How well do first-principles methods describe La3BC2Br2 (Pnma)?

Volume
- experiment: 22.01 Å³/atom (diffraction)
- calculated, DFT-r2SCAN: 22.3 Å³/atom